Calculated properties

crystal & symmetry & case & functional & result & observed \\
\hline
intermetallic TiZnGa2 & P4/mmm & [001] axis strained uniaxially by +1.5% & DFT (PBE) & lattice constant a 3.959 Å; lattice constant c 3.945 Å; density 6.787 g/cm³; mean distance to the nearest neighbour 2.794 Å; shortest distance from Ti to its first shell of neighbours 2.794 Å; longest distance from Ti to its first shell of neighbours 2.799 Å & - \\
ScSb3Se4Te2 & R3m & [0001] axis strained uniaxially by +1% & PBE+D3(BJ) & lattice constant a 4.038 Å; lattice constant c 57.91 Å; density 5.977 g/cm³; mean distance to the nearest neighbour 2.850 Å; shortest distance from Sc to its first shell of neighbours 2.669 Å; longest distance from Sc to its first shell of neighbours 2.840 Å & - \\
GeSb2Te4 & I-4m2 & - & DFT (PBE) & lattice constant a 6.102 Å; lattice constant c 12.10 Å; density 6.095 g/cm³; mean distance to the nearest neighbour 3.021 Å; shortest distance from Sb to its first shell of neighbours 3.051 Å; longest distance from Sb to its first shell of neighbours 3.068 Å & GeSb2Te4 (stable, layered, R-3m): density 6.467 g/cm³ (calculated from lattice parameters) \\
α-GaPO4 & P3121 & - & DFT (PBE) & lattice constant a 5.010 Å; lattice constant c 11.26 Å; density 3.353 g/cm³; mean distance to the nearest neighbour 1.596 Å & a = 4.9, c = 11.05 Å (single crystal), density 3.54 g/cm³ (trigonal (quartz form), X-ray density) \\
Ge5SiN8 & I-4 & +1.2% biaxial strain in the (001) plane & DFT (PBEsol) & lattice constant a 6.851 Å; lattice constant c 6.622 Å; density 5.378 g/cm³; mean distance to the nearest neighbour 1.811 Å; shortest distance from N to its first shell of neighbours 1.760 Å; longest distance from N to its first shell of neighbours 1.871 Å & - \\
cobalt nickel silicide CoNi3Si8 & C2/m & [010] axis strained uniaxially by +2% & DFT-LDA & lattice constant a 12.47 Å; lattice constant b 3.848 Å; lattice constant c 6.468 Å; density 5.010 g/cm³; mean distance to the nearest neighbour 2.291 Å; shortest distance from Si to its first shell of neighbours 2.276 Å & - \\
tin carbide SnC3 & P-4m2 & [001] axis strained uniaxially by -1.6% & DFT (PBE) & lattice constant a 2.996 Å; lattice constant c 4.591 Å; density 6.237 g/cm³; mean distance to the nearest neighbour 1.806 Å; shortest distance from Sn to its first shell of neighbours 2.104 Å; longest distance from Sn to its first shell of neighbours 2.104 Å & - \\
platinum palladium selenide PtPdSe4 & P21/c & (001)-plane biaxial strain: +2% & rev-vdW-DF2 & lattice constant a 5.904 Å; lattice constant b 6.042 Å; lattice constant c 7.241 Å; density 7.938 g/cm³; mean distance to the nearest neighbour 2.468 Å; shortest distance from Se to its first shell of neighbours 2.453 Å & - \\
Sn2Si6C7Ge & P3m1 & (0001)-plane biaxial strain: +0.8% & DFT (PBE) & lattice constant a 3.313 Å; lattice constant c 22.19 Å; density 4.429 g/cm³; mean distance to the nearest neighbour 1.975 Å; longest distance from Ge to its first shell of neighbours 2.412 Å; strain normal to the (0001) plane -0.314 % & - \\
rubidium yttrium sulfide RbYS2 & R-3m & (11-20)-plane biaxial strain: -2% & DFT (PBE) & lattice constant a 4.031 Å; lattice constant c 22.57 Å; density 3.683 g/cm³; mean distance to the nearest neighbour 2.868 Å; shortest distance from S to its first shell of neighbours 2.739 Å; longest distance from S to its first shell of neighbours 2.775 Å & unstrained RbYS2 (R-3m): a = 4.044 Å (X-ray diffraction) \\
indium gallium antimonide InGaSb2 & P3m1 & [1-100] axis strained uniaxially by +1% & DFT (PBE) & lattice constant a 4.562 Å; lattice constant c 7.468 Å; density 5.316 g/cm³; mean distance to the nearest neighbour 2.747 Å; shortest distance from In to its first shell of neighbours 2.825 Å; longest distance from In to its first shell of neighbours 2.874 Å & - \\
BaSeO4 & F-43m & external pressure of 10 GPa & DFT (PBEsol) & lattice constant a 7.221 Å; density 4.944 g/cm³; mean distance to the nearest neighbour 1.864 Å; shortest distance from Ba to its first shell of neighbours 2.981 Å; longest distance from Ba to its first shell of neighbours 2.981 Å; change in volume -13.59 % & - \\
WMo3Se3S3Te2 & Pm & (001)-plane biaxial strain: +4.5% & PBE+D3(BJ) & lattice constant a 5.904 Å; lattice constant b 3.430 Å; lattice constant c 12.68 Å; density 6.853 g/cm³; mean distance to the nearest neighbour 2.514 Å; shortest distance from Mo to its first shell of neighbours 2.435 Å & - \\
intermetallic NbSn2 & Fddd & [010] axis strained uniaxially by -0.5% & DFT-LDA & lattice constant a 5.612 Å; lattice constant b 9.683 Å; lattice constant c 18.93 Å; density 8.532 g/cm³; mean distance to the nearest neighbour 2.843 Å; shortest distance from Nb to its first shell of neighbours 2.799 Å & NbSn2 (Fddd): a = 5.648, b = 9.86, c = 19.127 Å (diffraction, on the paper's own axes); unstrained NbSn2 (Fddd): density 8.08 g/cm³ \\
GaAl2Sb3 & P3m1 & - & DFT (PBEsol) & lattice constant a 4.349 Å; lattice constant c 10.65 Å; density 4.652 g/cm³; mean distance to the nearest neighbour 2.659 Å & - \\
In5GaSb6 & Pm & +1.2% uniaxial strain along [010] & DFT (PBEsol) & lattice constant a 7.845 Å; lattice constant b 4.639 Å; lattice constant c 11.15 Å; density 5.624 g/cm³; mean distance to the nearest neighbour 2.769 Å; shortest distance from In to its first shell of neighbours 2.802 Å & - \\